Calculated properties

DFT-HSE06 gives Sr2FeC2N2 (space group Ibam) a theoretical least direct gap of 1.61 eV. DFT-HSE06 gives BaSiO3 (barium metasilicate) (space group P-1) a theoretical least direct gap of 5.94 eV. DFT-HSE06 gives TmTaO4 (thulium orthotantalate) (space group P2/c) (remark: 4f levels left out) a theoretical least direct gap of 6.10 eV. DFT-HSE06 predicts that PdS2Cl6 (space group P-1) has a theoretical least direct gap of 2.86 eV. r2SCAN0 gives double perovskite LuBa2SbO6 a theoretical least direct gap of 6.99 eV, a density of 7.69 g/cm³ and an energy above competing phases of -125 meV/atom. DFT-HSE06 predicts that Na2PdC2 (sodium palladium carbide) (space group P-3m1) has a theoretical least direct gap of 1.73 eV. In experiments on it, the smallest direct gap is 2.09 eV (powder, diffuse reflectance). DFT-HSE06 predicts that C6O3N6 (space group P21) has a theoretical least direct gap of 3.91 eV. DFT-HSE06 gives SrGa2Sb2 (strontium gallium antimonide) (space group P2/m) a theoretical least direct gap of 0.60 eV. DFT-HSE06 gives perovskite BiSrO3 a theoretical least direct gap of 2.26 eV, a density of 7.45 g/cm³ and an energy above competing phases of 11 meV/atom. DFT-HSE06 gives TiSrGeO5 (space group P21/c) a theoretical least direct gap of 4.72 eV and a theoretical band gap with spin-orbit coupling of 4.58 eV. DFT-HSE06 gives MgCdSi2As4 (space group I-4) a theoretical least direct gap of 1.91 eV, a theoretical band gap with spin-orbit coupling of 1.83 eV, a density of 4.32 g/cm³ and an energy above competing phases of -2 meV/atom. DFT-HSE06 predicts that ScInTe3 (scandium indium telluride) (space group R3m) has a theoretical least direct gap of 1.30 eV, a theoretical band gap with spin-orbit coupling of 0.94 eV, a density of 5.28 g/cm³ and an energy above competing phases of 12 meV/atom. DFT-HSE06 gives MgBeGe2P4 (space group I-4) a theoretical least direct gap of 2.00 eV, a density of 3.19 g/cm³ and an energy above competing phases of 50 meV/atom. r2SCAN+rVV10 gives Cd(C6H6PO2)Cl·H2O (space group C2/c) a theoretical least direct gap of 4.08 eV. DFT-HSE06 predicts that AlSiTe (space group R-3m) has a theoretical least direct gap of 1.98 eV. r2SCAN+U gives Cu2MoO5 (space group C2/m) a theoretical least direct gap of 1.85 eV. DFT-HSE06 predicts that wurtz-stannite CdLi2GeO4 has a theoretical least direct gap of 4.36 eV. DFT-HSE06 gives GaBiTeO6 (space group P312) a theoretical least direct gap of 3.83 eV, a density of 7.24 g/cm³ and an energy above competing phases of -34 meV/atom. As measured, it has a band gap of 3.49 eV (298 K, UV-vis diffuse reflectance). DFT-HSE06 gives AlF3 (aluminium trifluoride) (space group Pm-3m) a theoretical least direct gap of 10.95 eV. Experimentally, AlF3 (R-3c) has a band gap of 11.0 eV (approximate value). r2SCANh predicts that CsNaO2 (space group P63/mmc) has a theoretical least direct gap of 3.00 eV, a theoretical band gap with spin-orbit coupling of 2.97 eV, a density of 4.24 g/cm³ and an energy above competing phases of 45 meV/atom. r2SCANh gives delafossite AgLuO2 a theoretical least direct gap of 4.22 eV, a theoretical band gap with spin-orbit coupling of 3.26 eV, a density of 8.38 g/cm³ and an energy above competing phases of -7 meV/atom. DFT-HSE06 gives Al2ScCON (space group R-3m) a theoretical least direct gap of 1.98 eV, a density of 3.52 g/cm³ and an energy above competing phases of 21 meV/atom. DFT-HSE06 predicts that Sr3(BO3)2 (strontium orthoborate) (space group R-3c) has a theoretical least direct gap of 6.31 eV. r2SCANh predicts that baddeleyite-type NbON (space group P21/c) has a theoretical least direct gap of 2.83 eV, a density of 6.40 g/cm³ and an energy above competing phases of -69 meV/atom. Experimentally, NbON (P21/c) has a band gap of 2.1 eV (film). HSEsol predicts that BiTiNbO6 (bismuth titanium niobium oxide) (space group Pna21) has a theoretical least direct gap of 3.62 eV, a theoretical band gap with spin-orbit coupling of 3.54 eV, a density of 6.88 g/cm³ and an energy above competing phases of 13 meV/atom. r2SCAN+U predicts that tetragonal lead(II) titanate has a theoretical least direct gap of 3.33 eV. DFT-HSE06 predicts that CuAlSnS4 (copper aluminum tin sulfide) (space group Imma) has a theoretical least direct gap of 1.52 eV. DFT-HSE06 predicts that InGa3N4 (indium gallium nitride) (space group Pmn21) has a theoretical least direct gap of 2.38 eV, a density of 6.42 g/cm³ and an energy above competing phases of 37 meV/atom. In experiments on In0.25Ga0.75N (alloy, wurtzite, P63mc), the band gap is 2.71 eV (film, spectroscopic ellipsometry). DFT-HSE06 gives KLiSO4 (potassium lithium sulphate) (space group Pna21) a theoretical least direct gap of 7.35 eV. r2SCAN+rVV10 gives TaBO4 (tantalum orthoborate) (space group I41/amd) a theoretical least direct gap of 4.11 eV. DFT-HSE06 gives PbSiTeO6 (space group P312) a theoretical least direct gap of 4.23 eV, a density of 6.47 g/cm³ and an energy above competing phases of 21 meV/atom. DFT-HSE06 predicts that ZrSi2O6 (space group C2/c) has a theoretical least direct gap of 6.96 eV, a theoretical band gap with spin-orbit coupling of 6.87 eV, a density of 3.49 g/cm³ and an energy above competing phases of 48 meV/atom.